MN15 gives Sr4SnO6 (R-3c, No. 167) a computed bandgap of 6.06 eV.
DFT-PBEsol predicts that the neutral W vacancy (next to 3 Mo, 4 Ta and 7 W) in Ta2W4Mo (R-3m, No. 166) (28-atom host supercell, chemical potentials taken from the elemental phases) has an energy of formation of 4.01 eV.
DFT-HSE06 predicts that Na substituting for Mo in powellite (calcium molybdenum oxide) (1/4 substitution) has a computed max. energy gap near EF of 1.956 eV, a computed gap between the highest occupied and lowest unoccupied levels of 0.286 eV, a net spin magnetic moment per cell of 5 μ_B and a largest atomic spin magnetic moment of 1.192 μ_B. In experiments on undoped CaMoO4 (I41/a), the band gap is 3.87 eV (powder, optical band gap).
DFT-r2SCAN predicts that a neutral Li-on-S antisite in Li2SO4 (Cmcm) (42-atom cell, from the pure elements) (remark: doubtful: the run may have ended in a false, metastable or unconverged electronic or spin state) has an energy of formation of 10.36 eV.
N12-SX gives the (100) surface of Cd2SSe (Pmmn) (7.8 Å film) (remark: doubtful: this k-mesh is coarse for a metal) a conduction band minimum below the vacuum level of 4.48 eV.
SG4 predicts that the (101) facet of Ta5W4Pd (P4/mmm, No. 123) (slab thickness = 12.7 Å) has an E_vac − EF of 3.90 eV.
DFT-r2SCAN predicts that the (001) surface of Ti2NbSn (Cmcm) (7.1 Å film) has a computed bandgap of 0.00 eV.
HSE06+D3(BJ) gives a sheet of Pd2Te2SeS (P3m1) (1 layer) a computed bandgap of 0.00 eV.
WC predicts that a neutral Y antisite on the Sc site in Mg2Y3Sc (P4/mmm, No. 123) (supercell size: 54 atoms) has an average DOS within approximately ±0.4 eV of the Fermi level of 1.365 states/eV per atom.
HSE12+SOC predicts that the (110) facet of Ti2NbCN2 (I4mm, No. 107) (slab thickness = 6.4 Å) (remark: doubtful) has an average DOS within approximately ±0.2 eV of the Fermi level of 0.250 states/eV per atom.
DFT-r2SCAN gives S substituting for O in FrHO (Cmc2_1, No. 36) (8.33% S doping) a computed max. energy gap near EF of 2.603 eV and a computed gap between the highest occupied and lowest unoccupied levels of 2.603 eV.
DFT-r2SCAN gives Sb substituting for Si (next to 4 Mo, 3 Si and 3 Ti) in Ti4Mo2Si5 (C2/c) (1 in 20) an average DOS within approximately ±0.4 eV of the Fermi level of 0.470 states/eV per atom.
HSE06+D3(BJ) predicts that a 2D slab of Hf2STe3 (C2/m, No. 12) (number of layers: 1) has a computed minimum direct band gap of 0.304 eV.
PBEsol+D3(BJ) gives the (100) facet of U2W (I4/mmm, No. 139) (slab thickness = 6.8 Å) a surface energy of 3.63 J/m^2.
DFT-HSE06 predicts that the (10-10) facet of MgHf2Ni4Al (P-3m1, No. 164) (slab thickness = 7.1 Å) has a computed bandgap of 0.00 eV.
DFT-r2SCAN predicts that the neutral Y vacancy (next to 4 Bi and 2 Se) in Y5Bi4Se (I4/m, No. 87) (supercell size: 30 atoms) has an average DOS within approximately ±0.4 eV of the Fermi level of 0.164 states/eV per atom.
DFT-r2SCAN gives a neutral Os vacancy in UOs2Si2 (C2/m) (30-atom cell, from the pure elements) (remark: doubtful: it includes the strain energy of another functional's geometry) an energy of formation of 2.22 eV.
HISS gives the (10-10) facet of La6ZnBi2 (P-62m, No. 189) (slab thickness = 7.5 Å) an E_vac − EF of 2.57 eV.
SOGGA predicts that Ca2LaSe3 (P-3m1, No. 164) has an average DOS within approximately ±0.4 eV of the Fermi level of 0.300 states/eV per atom.
r²SCAN+rVV10 gives the (10-10) surface of TiTaAl (P63/mmc) (7.9 Å film) a surface energy of 2.77 J/m^2.
DFT-PBEsol predicts that the (001) facet of BaRh4Sn6 (I-42m, No. 121) (slab thickness = 4.8 Å) has a surface energy of 1.12 J/m^2.
DFT-PBEsol predicts that the (100) facet of Ti6CN3 (P2_1/m, No. 11) (slab thickness = 8.0 Å) has a surface energy of 2.67 J/m^2.
HSE12 gives S substituting for Cl in Cs2HfF4Cl2 (C2/m) (1 in 8) a computed max. energy gap near EF of 3.582 eV, a computed gap between the highest occupied and lowest unoccupied levels of 2.592 eV, a net spin magnetic moment per cell of 1 μ_B and a largest atomic spin magnetic moment of 0.531 μ_B.
DFT-r2SCAN gives Zn substituting for In (next to 1 P and 3 S) in In5P3S3 (Pm, No. 6) (1/15 substitution) a ΔE_sub of 0.87 eV.
DFT-PBEsol gives the (11-20) facet of MnCoGe (P6_3/mmc, No. 194) (slab thickness = 6.0 Å) an E_vac − EF of 4.78 eV.
DFT-r2SCAN gives CaHgBr2 (R-3m, No. 166) a ΔHf of -1.74 eV atom⁻¹.
SOGGA11 predicts that Te substituting for Bi in Fr3Bi (Fm-3m) (1 in 8) has a computed max. energy gap near EF of 0.851 eV and a computed gap between the highest occupied and lowest unoccupied levels of 0.000 eV.
DFT-PBEsol gives a (110) film of FeIr4Zn (about 8 Å thick, with Os for the outermost Fe) an average DOS within approximately ±0.2 eV of the Fermi level of 1.085 states/eV per atom, a spin polarization near the Fermi level of -4.96 % and a largest atomic spin magnetic moment of 1.875 μ_B.
DFT-HSE06 gives the (010) facet of double perovskite MgLa2RhO6 (slab thickness = 5.6 Å) (remark: doubtful: this k-mesh is coarse for a metal) a conduction band minimum below the vacuum level of 4.33 eV.
DFT-r2SCAN gives La substituting for Sr (site 1 of 2) in Ba7Sr4Ca (P-3m1) (1 in 16) (remark: doubtful: the cells may be in different spin or electronic states, so their differences needn't come from the stated change) a length of lattice vector a of 6.963 angstrom, a c-axis length of 17.16 angstrom, a mean dopant-site bond length (CN = 8) of 4.149 angstrom and a relative variation of the volume per atom of -0.252 %.
MACE-MPA-0 (machine-learned potential) gives CoCu8 (I4/mmm, No. 139) a softest optical mode frequency at q = 0 (negative if unstable) of 134.3 cm⁻¹.
r²SCAN+SOC gives the (001) facet of Li3Ba2NbN4 (C2/c, No. 15) (slab thickness = 9.6 Å) a conduction band minimum below the vacuum level of 1.08 eV.